Computed values

AlGaN₂ (space group P3m1, No. 156), -3.6% biaxial strain in the (0001) plane by GGA-PBE => volume 10.6 Å^3/atom
NbRh (space group Pmma, No. 51), +1% uniaxial strain along [010] by r2SCAN meta-GGA => maximum distance from Nb to its first-shell neighbors 2.999 Å, average Poisson strain -0.295 %
O₅Ta₂ (space group Pmm2, No. 25), -3% biaxial strain in the (001) plane by PET-OMAD-S+D3(BJ) (machine-learned potential) => volume 11.8 Å^3/atom [lab value: unstrained O5Ta2 (Pmmm): volume 12.73 Å³/atom (diffraction)]
rock-salt CTa by r2SCAN meta-GGA => volume 11.1 Å^3/atom [lab value: volume 11.04 Å³/atom (diffraction)]
Bi₂O₆RuSc (space group R3, No. 146) by MACE-MPA-0 (machine-learned potential) => c44 50.55 GPa, Poisson's ratio (Hill) 0.315, polycrystalline longitudinal sound velocity 4.307 km s⁻¹, transverse wave speed cT in a polycrystalline solid 2.240 km s⁻¹, θD^el 313.3 K
O₆Pb₂TiZr (space group P4mm, No. 99), +0.8% uniaxial strain along [100] by PET-OMat-S (machine-learned potential) => elastic strain energy 0.415 meV atom⁻¹, tension-positive uniaxial stress 1.190 GPa
As₄In₆PSb (space group Pm, No. 6), +2% biaxial strain in the (001) plane, other dimensions held by GGA-PBE => elastic strain energy 8.220 meV atom⁻¹, average in-plane stress (tensile positive) 2.092 GPa
AlGa₃O₆ (space group Cm, No. 8) by GGA-PBE => mh* (harmonic average over directions) 3.228 m0
AlAsGaN (space group P3m1, No. 156) by PET-OMAD-S (machine-learned potential) => formation energy -0.34 eV atom⁻¹
MoTi (space group Cmmm, No. 65) by GGA-PBE => DOS within ~0.2 eV of EF 1.236 states/eV per atom, avg. Fermi velocity vF 4.316 10⁵ m/s
GaSb (space group R3̄m, No. 166) by GGA-PBE => volume 30.9 Å^3/atom
P₇Pt₄Sb (space group R3, No. 146) by DFT-LDA => CBM effective mass 0.20 m0
O₃SiZn (space group R32, No. 155), +1% biaxial strain in the (0001) plane by GGA-PBE => calculated direct gap Eg,dir 3.251 eV
Nb2Mo2S5Se3, sheet, +1% biaxial strain in its plane by GGA-PBE => work function 5.77 eV
B1 InN, +1.5% biaxial strain in the (001) plane by GGA-PBEsol => lowest ω_opt(Γ) (< 0 if imaginary) 218.5 cm-1
sinoite (N₂OSi₂), +3% shear strain between [001] and [100] by GLLB-SC => calculated direct gap Eg,dir 7.862 eV